crystal, symmetry, case, observed, theory, remark, result
In₅GaAs₃Sb₃, Pmm2, -, -, DFT (PBEsol), -, cell volume per atom 30.4 A^3/atom
Au₃Cd₂AsO₆, C2/m, -, -, r2SCAN meta-GGA, -, formation energy per atom -0.84 eV/atom
Sn₄GeTe₅, I4, ε_biax = +3% in the (001) plane, -, DFT (PBEsol), -, hole effective mass (harmonic mean over directions) 0.149 m_e; strain energy E_s 20.51 meV atom⁻¹; mean in-plane stress (negative in compression) 3.463 GPa
Co₂In₂SnSb, R3m, -, -, DFT (PBEsol), -, density of states within about 0.2 eV of the Fermi energy 0.715 states/eV per atom; G_Hill 38.94 GPa; Hill Young's modulus E_H 103.6 GPa; elastic tensor component C11 146.3 GPa; elastic tensor component C12 76.28 GPa; elastic tensor component C13 79.99 GPa
AuCuFe₂O₄, P6̄m2, -, -, r2SCAN meta-GGA, doubtful: the gap is so narrow that the bands may be crossed or inverted, calculated energy gap 0.04 eV
Pd2NiPtGe2, P-4m2, on the lattice of Pd2CoNiGe2, -, SG4, -, density of states within about 0.2 eV of the Fermi energy 0.174 states/eV per atom
Ti₃GeSi₅, I4mm, -, -, SevenNet-l3i5 (machine-learned potential), -, frequency of the lowest Γ-point optical mode (negative values denote imaginary frequencies) 96.80 cm-1
BeHg₄Te₅, I4̄, -, -, r2SCAN meta-GGA, -, lattice constant a 10.06 angstrom; lattice parameter c 6.397 angstrom; volumetric mass density 7.427 g/cm³; mean NN distance 2.652 angstrom; minimum first-shell distance around Te 2.470 angstrom; distance from Te to its farthest first-shell neighbor 2.834 angstrom
VRuCoNi, Pmmm, -, -, r2SCAN meta-GGA, doubtful, cell volume per atom 11.9 A^3/atom
Nb3VAs4Te4, C2, -, -, HSE06 hybrid DFT, -, calculated energy gap 0.00 eV
Mg₂HgSe₂Te, Cmc2₁, -, -, HSE06 hybrid DFT, -, volumetric mass density 5.044 g/cm³; mean NN distance 2.635 angstrom; lattice constant a 13.12 angstrom; unit cell dimension b 7.529 angstrom; lattice parameter c 7.127 angstrom; mean Hg-site bond distance (CN = 4) 2.763 angstrom
MnNi₃S₄, P4̄3m, -, -, HSE06 hybrid DFT, -, density of states within about 0.2 eV of the Fermi energy 0.300 states/eV per atom
TiW4, I4/m, -, -, PET-MAD-S 1.6 (machine-learned potential), without LO-TO splitting, highest-frequency Γ mode without LO–TO splitting 268 cm-1
RuPdAs, F4̄3m, -, -, PET-OMat-S (machine-learned potential), -, formation energy per atom -0.19 eV/atom
CrV2WN4, P3m1, P3m1 order with 9% unlike pairs, -, PBEsol+DMFT, -, largest long-lived d-shell local moment in the paramagnetic state 1.004 μB; maximum equal-time d-shell moment 2.166 μB; quasiparticle mass renormalization 1.625
SrLi2Ag, Cmcm, -, -, r2SCAN meta-GGA, -, formation energy per atom -0.14 eV/atom
FePt₆Cu, P4/mmm, -, -, HSE06 hybrid DFT, doubtful, formation energy per atom -0.32 eV/atom
Hf2RuAl3, P63/mmc, +1.2% uniaxial strain along [11-20], -, rMS-RPBEl, -, density of states within about 0.4 eV of the Fermi energy 0.737 states/eV per atom
Ta₂MnCuPt₁₂, I4/mmm, ε_biax = +1% in the (001) plane, -, DFT (PBEsol), -, lattice constant a 5.600 angstrom; lattice parameter c 15.30 angstrom; volumetric mass density 19.52 g/cm³; mean NN distance 2.739 angstrom; minimum first-shell distance around Cu 2.754 angstrom; distance from Cu to its farthest first-shell neighbor 2.800 angstrom
Hf5Mn4Cu, P4/mmm, "+2.4% uniaxial strain along [110], other dimensions held", -, r2SCAN meta-GGA, -, density of states within about 0.2 eV of the Fermi energy 0.873 states/eV per atom; near-E_F spin polarization -44.38 %; maximum local spin moment 1.583 μB
ScPtNS, P4/mmm, -, -, r2SCAN meta-GGA, -, RI at 589 nm 1.613; RI at 193 nm 1.797; extinction coefficient k at 193 nm 1.528
rocksalt strontium oxide, -, ε_biax = +2% in the (110) plane, unstrained SrO (Fm-3m): volume = 17.18 Å³/atom (diffraction), r2SCAN meta-GGA, -, cell volume per atom 17.8 A^3/atom
Hf₂MoWO₁₀, Pm, ε_biax = -0.5% in the (001) plane, -, DFT (PBEsol), -, m_e* 0.89 m_e
C₂H₅N₇O₄, P2₁/c, under 1.5 GPa pressure, -, r2SCAN+D3(BJ), -, lattice constant a 7.668 angstrom; unit cell dimension b 9.757 angstrom; lattice parameter c 8.292 angstrom; volumetric mass density 2.046 g/cm³; mean NN distance 1.178 angstrom; minimum first-shell distance around N 1.023 angstrom